First-principles data

At the DFT (PBE) level, K4GaTaCl12 (R-3m) shows a calculated E_g (direct) of 1.333 eV.

According to DFT-LDA, CdAl2HfO6 (P-3m1) (+1.5% biaxial strain in the (0001) plane) has a calculated E_g (direct) of 1.744 eV.

At the HSE06@PBE level, ordered GaSe0.5S0.5 (P63mc) (-2% uniaxial strain along [1-100]) shows a calculated E_g (direct) of 2.172 eV.

According to DFT (PBE), cubic perovskite CaTiO3 has a calculated E_g (direct) of 2.349 eV. In experiments on CaTiO3 (orthorhombic perovskite, Pnma), the smallest direct gap is 3.5 eV (Gamma-Gamma, approximate).

According to HSE06 hybrid DFT, chalcostibite CuSbS2 (+1.6% biaxial strain in the (001) plane) has a calculated E_g (direct) of 1.530 eV. In experiments on unstrained CuSbS2 (orthorhombic chalcostibite, Pnma), the smallest direct gap is 1.41 eV (powder, UV-VIS-NIR diffuse reflectance).

At the r2SCAN meta-GGA level, a two-dimensional structure of Sb2Se2Te (+1.5% biaxial strain in its plane) shows a calculated E_g (direct) of 1.206 eV.

According to HSE06@PBE, ordered Cd0.5Zn0.5Te (R3m) has a calculated E_g (direct) of 1.315 eV.

At the DFT (PBE) level, a two-dimensional structure of In4Te2SeS (+1.5% uniaxial strain along a shortest lattice vector, other dimensions held) shows a calculated E_g (direct) of 0.991 eV.

At the PBEsol+D3(BJ) level, cubic GaN shows a calculated E_g (direct) of 1.641 eV. In the lab, GaN (F-43m) shows a band gap of 3.28 eV (zinc blende, direct).

According to r²SCAN0, anatase TiO2 (I41/amd) has a calculated E_g (direct) of 5.066 eV. Experiment gives it a smallest direct gap of 3.5 eV (anatase).

At the TPSS level, ordered PbS0.5Te0.5 (R-3m) (-0.5% biaxial strain in the (11-20) plane) shows a calculated E_g (direct) of 0.508 eV.

According to HSE06@PBE, rock-salt NaCl (Fm-3m) (+2% uniaxial strain along [001], other dimensions held) has a calculated E_g (direct) of 6.400 eV. Experiment gives unstrained NaCl (Fm-3m) a band gap of 9.0 eV.

According to PBEsol0, Cd5MgS5Se (P3m1) (at 0.5 GPa) has a calculated E_g (direct) of 2.452 eV.

According to r²SCAN0, Cd2MgSe3 (P3m1) (+4.5% uniaxial strain along [1-100], other dimensions held) has a calculated E_g (direct) of 2.792 eV.

According to PBE+D3(BJ), BaSr2MgGe2O8 (P-3m1) (-4.5% biaxial strain in the (0001) plane) has a calculated E_g (direct) of 3.792 eV.

According to HSEsol, Ga2O3 (R3m) (on the lattice of Al2O3) has a calculated E_g (direct) of 4.890 eV. Experiment gives unstrained Ga2O3 (β, C2/m) a smallest direct gap of 4.9 eV (ARPES).

At the HSE06@PBE level, Cd3ZnSe4 (P3m1) (-2.25% biaxial strain in the (0001) plane) shows a calculated E_g (direct) of 1.436 eV.

According to DFT (PBEsol), ordered In0.25Al0.75N (P3m1) (-1.5% biaxial strain in the (0001) plane) has a calculated E_g (direct) of 1.261 eV.

At the GW (G0W0 from PBE) level, ordered Mg0.5Zn0.5O (P4/mmm) (+1.5% biaxial strain in the (001) plane) shows a calculated E_g (direct) of 4.383 eV. In experiments on Mg0.5Zn0.5O (alloy, P63mc), the band gap is 4.5 eV (film).

According to r2SCAN meta-GGA, wurtzite ZnO (P63mc) (+2.4% uniaxial strain along [0001]) has a calculated E_g (direct) of 1.181 eV. In experiments on unstrained ZnO (P63mc), the band gap is 3.2 eV (300 K).

At the HSE06@PBE level, ordered Ga0.75Al0.25N (Pm) (at 15 GPa) shows a calculated E_g (direct) of 4.319 eV. In experiments on Ga0.75Al0.25N (alloy, P63mc), the band gap is 3.95 eV (film, 106 nm, 300 K, spectroscopic ellipsometry).

According to GW (G0W0 from PBE), GeTiO4 (F-43m) has a calculated E_g (direct) of 6.981 eV.

At the GW (G0W0 from PBE) level, 2H-AlP shows a calculated E_g (direct) of 3.375 eV. When AlP (F-43m) is measured, the smallest direct gap is 3.6 eV (298 K, at zone centre).

At the rSCAN level, 2H-Si0.5Ge0.5 (at 2 GPa) shows a calculated E_g (direct) of 0.852 eV.